{"formula": "rhombohedral UMo4Ir15", "sg": "No. 166", "case": "compare: mixture", "xc": "GGA-PBEsol", "volume in PBEsol [Å³ per atom]": 14.58, "formation energy in PBEsol [eV per atom]": -0.362}
{"formula": "monoclinic CsMo3O9", "sg": "No. 12", "xc": "r2SCAN+U", "volume [Å³ per atom]": 15.6, "measured": "volume 15.06 Å³/atom (diffraction)"}
{"formula": "orthorhombic lithium manganate(V)", "sg": "No. 31", "xc": "r2SCAN meta-GGA", "calculated band gap [eV]": 2.18}
{"formula": "CsMnNbSe4", "sg": "I-4", "xc": "r2SCAN meta-GGA", "net moment [μB per atom]": 0.00}
{"formula": "orthorhombic CaBe2N2", "sg": "No. 62", "xc": "GGA-PBE", "net moment [μB per atom]": 0.00}
{"formula": "triclinic Ni4CrCl10", "sg": "No. 2", "xc": "r2SCAN+U+rVV10", "density [g/cm³]": 3.48, "energy above competing phases [meV/atom]": 19}
{"formula": "orthorhombic MgTi2B2O", "sg": "No. 65", "xc": "GGA-PBE", "shear modulus [GPa]": 132, "Young's modulus [GPa]": 315}
{"formula": "tetragonal PtPb2", "sg": "No. 140", "xc": "r2SCAN meta-GGA", "shear modulus [GPa]": 15, "Young's modulus [GPa]": 43}